First-principles data

| formula | symmetry | theory | result | experimental value |
|---|---|---|---|---|
| NaBO2 | Pnma | DFT (r2SCAN) | volume 13 Å³/atom | NaBO2 (R-3c): volume 11.08 Å³/atom (diffraction) |
| HfSe | P-6m2 | DFT (PBE) | formation energy -1.2 eV/atom | - |
| SrMgZnP2 | P3m1 | hybrid DFT (HSE06) | calculated band gap 1.8 eV | - |
| Ba5CdSb2 | I4/mcm | r²SCAN+rVV10 | magnetic moment 0.1 μB/atom | - |
| Zr3O | R-3c | PBEsol, at 300 K with vibrations | volume at 300 K with vibrations by PBEsol 17.57 Å³ per atom | volume 17.83 Å³/atom (diffraction) |
| MoO3 | C2221 | hybrid DFT (HSE06) | calculated band gap 1.6 eV | MoO3 (α, orthorhombic): band gap 3.0 eV (bulk, approximate value) |
| LiMgAs | F-43m | hybrid DFT (HSE06) | calculated least direct gap 2.50 eV; density 3.01 g/cm³; energy above competing phases -86 meV/atom | - |
| NaLiUO4 | Pnma | DFT (r2SCAN) | calculated band gap 2.4 eV | - |